r²SCAN run on SrGe2B2O8 [Pnma] finished: enthalpy of formation = -2.42 eV atom⁻¹
rev-vdW-DF2 run on In3SnPS3 [P3m1] finished: enthalpy of formation = -0.41 eV atom⁻¹
r²SCAN+D4 run on MoBTe3 [P-3m1] finished: enthalpy of formation = -0.13 eV atom⁻¹
r²SCAN run on terbium telluride (TbTe) [P63/mmc] finished: enthalpy of formation = -1.50 eV atom⁻¹; vs measured: TbTe (Fm-3m): formation enthalpy = -340 kJ/mol (powder, 298 K, EMF of concentration cells)
r²SCAN+rVV10 run on radium strontium bromide (Ra2SrBr6) [P-62m] finished: enthalpy of formation = -2.49 eV atom⁻¹
r²SCAN run on strontium bismuth aluminum oxide (SrBiAlO4) [Cm] finished: enthalpy of formation = -2.52 eV atom⁻¹
r²SCAN+rVV10 run on Pb4Bi2O7 [C2/m] finished: enthalpy of formation = -1.27 eV atom⁻¹
r²SCAN run on Cd-In compound CdIn3 [Pm-3m] finished: enthalpy of formation = 0.02 eV atom⁻¹